Calculated properties

At the r2SCAN+U level, GaNiO3 (space group P-1, no. 2) shows an electron effective mass m* of 2.90 m₀. According to hybrid DFT (HSE06), C12H16N2O4 (space group P-1, no. 2) has a theoretical band gap Eg of 2.59 eV. At the DFT (r2SCAN) level, AlGa6Ag2 (space group R3, no. 146) shows a Fermi-level density of states of 0.33 per eV per atom. At the r2SCAN+rVV10 level, Sr4Sb3 (space group I-43d, no. 220) shows a C11 of 73.4 GPa, a C12 of 17.8 GPa and a C44 of 14.5 GPa. According to DFT (r2SCAN), RuPaP (space group P-6m2, no. 187) has a number of 6d electrons per protactinium atom in filled states of 3.0, a Pa 6d-band center vs. EF (occupied states) of -3.09 eV, a number of 5f electrons per protactinium atom in filled states of 1.7, a Pa 5f-band center vs. EF (occupied states) of -1.30 eV, a number of 4d electrons per ruthenium atom in filled states of 7.3 and a Ru 4d-band center vs. EF (occupied states) of -2.41 eV. According to DFT (r2SCAN), Mo3Ta5 (space group P2/m, no. 10) has a total DOS at the Fermi energy calculated with SOC of 0.76 per eV per atom. According to DFT (r2SCAN), SnMnTi (space group P6_3/mmc, no. 194) has a size of the spin moment per titanium atom with spin-orbit interaction included of 1.30 μ_B, a size of the spin moment per manganese atom with spin-orbit interaction included of 3.58 μ_B and a net μ_spin (SOC) of 2.02 μB per formula unit. At the r2SCAN+rVV10 level, Ga3Cs5Se7 (space group C2/m, no. 12) shows an average volume per atom of 35.3 Å³ per atom. Experiment gives it a volume of 35.97 Å³/atom (diffraction). At the DFT (r2SCAN) level, Al2ScY (space group P4/mmm, no. 123) shows a real part ε1 of the complex permittivity for 633 nm light of 1.3 and an imaginary part of the dielectric function at 633 nm of 30. At the r2SCAN shifted to the HSE06 gap level, RbTiO5P (space group Pna2_1, no. 33) shows a direct absorption edge (α = 1 μm⁻¹) of 4.82 eV, a theoretical absorption edge offset above Eg of 0.03 eV, a direct absorption edge (α = 10 μm⁻¹) of 4.92 eV, a direct contribution to the absorption coefficient at 589 nm of 0.00 per μm and a theoretical maximum power conversion efficiency of a 0.5 μm thick solar cell from direct absorption of 0.0 %. At the DFT (r2SCAN) level, Pt5PdCa8 (space group I-4, no. 82) shows an intraband plasma frequency of 3.06 eV, a vF,rms of 5.18 ×10⁵ m/s, an interconnect figure of merit ρλ of 28.6 ×10⁻¹⁶ Ω m², a min. plasma freq. of 3.01 eV, a maximum plasma energy ħω_p of 3.08 eV and a resistivity–mean free path product along the best axis of 28.2 ×10⁻¹⁶ Ω m². According to DFT (r2SCAN), Hf3CN2 (space group P-3m1, no. 164) has a formation enthalpy of -1.67 eV/atom.